Computed values

an optimally tuned hybrid with spin-orbit coupling run on CaZn2N2 (space group P-3m1) finished: calculated band gap = 1.82 eV [experiment: band gap = 1.8 eV (trigonal P-3m1, powder, 300 K, diffuse reflectance)]
r2SCAN run on ThRhSi (space group I4₁md, No. 109) finished: calculated band gap = 0.00 eV
HSE06 run on bismuth(III) chloride (BiCl₃) (space group P3̄, No. 147) finished: calculated band gap = 4.56 eV
HSE06 run on Rb₄CaSb₂ (space group R3̄m, No. 166) finished: calculated band gap = 0.55 eV
HSE06 run on Rb2PdO2 (space group I4/mmm) finished: calculated band gap = 1.83 eV
HSE06+D3 run on aurous iodide (AuI) (space group P4/nmm, No. 129) finished: calculated band gap = 0.90 eV
r2SCAN run on SrTlIn₃ (space group I4mm, No. 107) finished: calculated band gap = 0.00 eV
HSE06 run on Ba₂SnS₃F₂ (space group Pnma, No. 62) finished: calculated band gap = 3.46 eV [experiment: Ba2SnS3F2 (orthorhombic): band gap = 3.21 eV (powder)]
r2SCAN+D4 run on Hg₂(OH)F₃·H₂O (space group Pm, No. 6) finished: calculated band gap = 1.45 eV
HSE06 run on PbZnGeO₄ (space group Cc, No. 9) finished: calculated band gap = 4.80 eV
HSE06 run on PtZrSe₄ (space group R3̄m, No. 166) finished: calculated band gap = 0.66 eV
HSE06 run on Ba₂ZnF₆ (space group I4/mmm, No. 139) finished: calculated band gap = 7.41 eV